compound & symmetry & theory & volume [Å³/atom] & measured \\
\hline
BGGSe & P1, No. 1 & HSEsol & 26.2 & - \\
dititanium trioxide & C2/c, No. 15 & r²SCAN+U & 10.8 & Ti2O3 (R-3c): volume = 10.44 Å³/atom (diffraction) \\
calcia & P4$_2$/mnm, No. 136 & r2SCAN meta-GGA & 18.3 & CaO (Fm-3m): volume = 13.94 Å³/atom (298 K, diffraction) \\
NaFeGaF$_6$ (sodium iron gallium fluoride) & P4$_2$nm, No. 102 & r2SCAN meta-GGA & 12.0 & - \\
LiMnRuBr$_6$ (lithium manganese ruthenium bromide) & P312, No. 149 & r²SCAN+U+rVV10 & 26.0 & - \\
CaPdPo & F$\bar{4}$3m, No. 216 & r2SCAN meta-GGA & 26.1 & - \\
BaMnO$_2$ (barium manganese oxide) & P4/mmm, No. 123 & r²SCAN+rVV10 & 15.1 & - \\
HfOsGa2 & Cmcm & r2SCAN meta-GGA & 16.4 & - \\
SrLaO$_2$Br & Cmcm, No. 63 & r²SCAN+D3 & 22.4 & - \\
RbWBr$_6$ (rubidium tungsten bromide) & C2/c, No. 15 & r²SCAN+U+rVV10 & 30.8 & - \\
chalcopyrite silver gallium diselenide & - & r2SCAN meta-GGA & 24.9 & volume = 24.26 Å³/atom (diffraction) \\
CsYNiF$_6$ (cesium yttrium nickel fluoride) & F$\bar{4}$3m, No. 216 & r²SCAN+U & 16.9 & - \\
LaLuS$_3$ (lanthanum lutetium sulfide) & Cmcm, No. 63 & r2SCAN meta-GGA & 23.6 & - \\
LiGeBO$_4$ & I$\bar{4}$, No. 82 & r2SCAN meta-GGA & 9.9 & volume = 9.99 Å³/atom (diffraction) \\
Ba$_3$FeO$_5$ (barium iron oxide) & I4/mcm, No. 140 & DFT (PBE) & 17.6 & - \\
Dy$_2$Au$_3$Si$_3$ (dysprosium gold silicide) & Amm2, No. 38 & r2SCAN meta-GGA & 19.1 & - \\